DFT results

## Ti5TaRu6 [Cmmm], -3% biaxial strain in the (100) plane
AM05 results
density of states N(E) averaged over approximately EF ± 0.4 eV: 0.487 states/eV per atom

## ErP [Fm-3m], +2.4% biaxial strain in the (110) plane
DFT-PBEsol results
remark: not the ground state
spin polarisation of the electronic states near the Fermi level: -90.05 %
maximum local spin moment: 2.677 Bohr magnetons
mean biaxial stress (tension positive): 3.254 GPa
observed: unstrained ErP (Fm-3m): ordered moment 5.7 μB (powder, for Er, neutron diffraction)

## PuGe3 [Pm-3m]
DFT (LDA) results
remark: not the ground state
V/N: 18 Å³/atom

## HfZrTi2Se8, sheet, +1% uniaxial strain in its plane, at right angles to a shortest lattice vector
DFT-HSE06 results
lattice constant a: 7.319 Å
cell parameter along the b axis: 12.83 Å
average nearest-neighbor distance: 2.587 Å
thickness d from the bottommost to the topmost atom: 3.095 Å
shortest Ti–neighbor distance in the first coordination shell: 2.569 Å
maximum distance from Ti to its first-shell neighbors: 2.575 Å

## V3Ru3Ga2 [R3m]
DFT-r2SCAN results
theoretical energy gap: 0.0 eV

## PtAu5 [C2/m]
DFT-r2SCAN results
V/N: 17 Å³/atom

## PtNO2F6 [Cmmm], at 8 GPa
DFT (LDA) results
net magnetic moment μ: 0.0 μ_B/atom

## LiZnCl3 [Cmc21]
rev-vdW-DF2 results
electron effective mass m*: 0.47 mₑ

## Y4Ge3 [I-43d], at 1.5 GPa
DFT (LDA) results
V/N: 23 Å³/atom

## Nb3Zr3VBi2 [P-62m]
DFT-PBEsol results
density of states N(E) averaged over approximately EF ± 0.2 eV: 1.059 states/eV per atom

## ZnSnO2 [Pmmn]
SevenNet-0 (machine-learned potential) results
V/N: 15 Å³/atom

## Au6CdAs [Pmm2]
PET-OMat-S (machine-learned potential) results
min. optical phonon freq. at Γ (imag. as negative): -51.31 cm-1

## TiRhPtCu [Pmmm], at 6 GPa
DFT-r2SCAN results
lattice constant a: 3.498 Å
cell parameter along the b axis: 3.843 Å
lattice parameter c: 4.004 Å
mass per unit volume: 12.63 g cm⁻³
average nearest-neighbor distance: 2.598 Å
shortest Ti–neighbor distance in the first coordination shell: 2.598 Å

## Ag2Te3 [Fdd2]
DFT-PBEsol results
remark: doubtful
cell parameter along the b axis: 18.88 Å
lattice parameter c: 4.434 Å

## CoNiAs [P-62m]
RPA@r²SCAN results
formation energy from the elements: -0.1 eV/atom

## Ga5As2Sb3 [I-4m2], +0.8% uniaxial strain along [110]
GW (G0W0 from r²SCAN) results
theoretical Eg^dir: 0.907 eV